Simulation summary

- In3Ga5Se5S3 [P3m1]: PET-MAD-S 1.6+D3(BJ) (machine-learned potential) V/N 25.0 Å³/atom
- NiPtF6 [R-3, #148]: MACE-MPA-0 (machine-learned potential) V/N 12.9 Å³/atom; vs measured: volume 12.00 Å³/atom (diffraction)